orthorhombic Al1 In1 N2 (Pmn2_1, #31) | GW (G0W0 from PBE) | computed smallest direct gap: 2.041 eV; vs experiment: Al0.5In0.5N (alloy, wurtzite, P63mc): optical gap = 2.56 eV (film, sputtered on sapphire, degenerate n-type 10^20-10^21 cm-3, Burstein-Moss shifted)
orthorhombic Nb2 S5 (Cmmm, #65) | GGA-PBE | volume: 24.8 Å³/atom
GaAs (gallium arsenide) | GGA-PBE | mean electron effective mass: 0.03 m_e; vs experiment: electron mass = 0.067 m_e (zinc blende, 0 K)
cubic Ce1 F6 Tl3 (Fm-3m, #225), under 2 GPa pressure | r²SCAN | density of states within about 0.2 eV of the Fermi level: 0.390 states/eV per atom | spin polarisation near the Fermi level: 68.15 % | largest spin moment on one atom: 0.766 μB
WSnS4 (Cmmm), on the lattice of VSnS4 | rSCAN | density of states within about 0.2 eV of the Fermi level: 0.542 states/eV per atom
hexagonal Mo1 Se2 Te2 W1 (P-6m2, #187), uniaxial strain ε = -1% along [11-20] | rev-vdW-DF2 | lattice constant c: 13.64 Å | density: 8.434 g/cm³ | mean distance to the nearest neighbour: 2.635 Å | shortest distance from Te to its first shell of neighbours: 2.707 Å | longest distance from Te to its first shell of neighbours: 2.713 Å | mean transverse strain: 0.192 %
PdPt3SiGe3 (Pm), -0.8% biaxial strain in the (010) plane | GGA-PBEsol | longest distance from Pd to its first shell of neighbours: 2.991 Å | strain normal to the (010) plane: 1.023 %
orthorhombic Mo1 S4 Se4 W3 (Pmm2, #25), +2% (010) biaxial strain | HSE06@PBE | computed smallest direct gap: 1.265 eV
SnGe3Si8 (P3m1), -2% uniaxial strain along [0001] | GGA-PBE | mean transverse strain: 0.347 %
orthorhombic Sb2Se3 (antimony selenide) (Pnma, #62), +2.25% (100) biaxial strain | PBE+D3(BJ) | mean electron effective mass: 0.30 m_e; vs experiment: unstrained Sb2Se3 (Pnma): electron mass = 2.2 m_e
trigonal Ag1 Al1 Ni2 (P3m1, #156), -3.6% (10-10) biaxial strain | EAM (force field) | volume: 13.7 Å³/atom
inverse perovskite Ba3PbO (Pm-3m) | r²SCAN | volume: 33.5 Å³/atom; vs experiment: volume = 32.54 Å³/atom (diffraction)